{"formula": "tetragonal InLiO2", "case": "under biaxial strain of +3.6% in the (100) plane, other dimensions fixed", "xc": "PET-OMat-S (machine-learned potential)", "elastic strain energy [meV atom⁻¹]": 16.96, "average in-plane stress (tensile positive) [GPa]": 6.138}
{"formula": "ordered Mg0.6Zn0.4Se", "sg": "C2/m, no. 12", "xc": "MACE-MPA-0 (machine-learned potential)", "Hill-averaged shear modulus G_H [GPa]": 38.17, "aggregate Young's modulus Y (VRH) [GPa]": 95.79}
{"formula": "Pt2PbS2Te", "sg": "P-4m2, no. 115", "xc": "DFT (PBE)", "cell length a [Å]": 3.620, "unit cell dimension c [Å]": 22.99, "volumetric mass density [g/cc]": 8.698, "avg. NN distance r_NN [Å]": 2.481, "shortest Te nearest-neighbour distance [Å]": 2.571, "largest Te–ligand distance in the first coordination shell [Å]": 2.571}
{"formula": "half-Heusler MnPtSb", "measured": "volume = 19.81 Å³/atom (diffraction)", "xc": "r2SCAN meta-GGA", "volume per atom [Å3/atom]": 20.0}